Calculated properties

Cu₃AuIn₈ [Pm3̄m] by DFT (LDA) => density of states within about 0.4 eV of the Fermi level 0.329 states/eV per atom
CsKAuAs [Ama2], lattice fixed to that of RbKAuAs by DFT (r2SCAN) => calculated band gap 1.38 eV
Ca₄Bi₆O₁₃ [Amm2], at 20 GPa by DFT (r2SCAN) => calculated band gap 2.02 eV [experimental value: Ca4Bi6O13 (Amm2) at ambient pressure: band gap = 2.82 eV (powder, diffuse reflectance)]
MoCuNi2 [I-4m2] by DFT (PBEsol) => formation energy 0.10 eV/atom
Zr₂Si₃C₄Ge [I4̄m2] by TM => formation energy 0.08 eV/atom
In₄BSb₅ [Imm2], +1% equibiaxial strain in (001) by HSE03 => volume 31.5 Å³/atom
chalcopyrite MgSiAs₂, +0.8% equibiaxial strain in (100) by hybrid DFT (HSE06) => calculated band gap 1.89 eV [experimental value: unstrained MgSiAs2 (I-42d): band gap = 1.83 eV]
HfTaGaC [P3̄m1] by DFT (r2SCAN) => density of states within about 0.2 eV of the Fermi level 0.280 states/eV per atom
ScGaN2 [R-3m], +2% uniaxial strain along [0001] by WC => volume 10.6 Å³/atom
Pt2CdGa [P4/mmm] by TM => volume 15.6 Å³/atom
Cu₂ZrP₂ [P3̄m1] by HSE12 => calculated band gap 0.00 eV
MgPt₂Cd [I4/mmm] by HISS+SOC => calculated band gap 0.00 eV
MgGePN [I2₁2₁2₁] by DFT (PBEsol) => hole mass (harmonic mean over directions) 0.383 m_e, shear modulus (Hill average) 43.18 GPa, Young's modulus (Hill average) 111.5 GPa, highest zone-centre vibration of the computed cell 590.5 cm⁻¹, energy of mixing from MgGeP2 and MgGeN2 in the I-42d structure 186.3 meV/atom, Poisson's ratio (Hill average) 0.291
BaMg₂Sb₂ [I4/mmm] by DFT (PBEsol) => lowest optical phonon at the zone centre (negative if imaginary) 54.01 cm⁻¹, mean lattice thermal conductivity at 300 K 1.712 W/(m K), lattice thermal conductivity across the c axis at 300 K 2.051 W/(m K), lattice thermal conductivity along the c axis at 300 K 1.034 W/(m K), mean lattice thermal conductivity at 300 K with a single isotope of each element 1.804 W/(m K)
Lu3AlO [Pm-3m] by MACE-MPA-0 (machine-learned potential) => highest zone-centre vibration of the computed cell 290.3 cm⁻¹
RbAg₃TeSe [P3m1] by MS2 (remark: doubtful: it includes the strain energy of another functional's geometry) => formation energy -0.33 eV/atom
La₂Se₃ [C2/c] by PET-MAD-S 1.6 (machine-learned potential) => mean lattice thermal conductivity at 300 K 1.842 W/(m K), mean lattice thermal conductivity at 300 K with a single isotope of each element 1.855 W/(m K)
Ba₂Cu₃Ga [Pmm2] by hybrid DFT (HSE06) => elastic Debye temperature 175.5 K
NbTaC [P21/m] by vdW-DF2 => volume 14.8 Å³/atom
HfZrSn₂As₂ [P4mm] by hybrid DFT (HSE06) => calculated band gap 0.00 eV
Fe3Ge [Fm-3m], +3% biaxial strain in the (110) plane, other dimensions held by DFT (PBEsol) (remark: without LO-TO splitting) => highest zone-center phonon 254 cm-1
Sr₂Fe₂OSe₂F₂ [I4/mmm] by DFT (r2SCAN) => volume 17.3 Å³/atom
HfAuCuIn [F4̄3m] by HISS => calculated band gap 0.00 eV
Mg2CdZnO4 [R-3m] by r²SCANh => calculated smallest direct gap 3.260 eV